| crystal | symmetry | functional | result | measured |
|---|---|---|---|---|
| CaRhO3 | Cmcm | r2SCAN | average phonon frequency 356 cm^-1; equivalent Debye temperature for the first phonon frequency moment 682 K; largest phonon DOS gap 0 cm^-1; zero-point vibrational energy 66.1 meV per atom; cV(298 K) 0.504 J/g·K | Debye temperature 524 K (calorimetric, heat capacity) |
| copper cadmium gallium selenide (CuCd2GaSe4) | I-42m | r2SCAN+rVV10 | copper phonon band centre 112 cm^-1; cadmium phonon band centre 102 cm^-1; gallium phonon band centre 172 cm^-1; selenium phonon band centre 156 cm^-1 | - |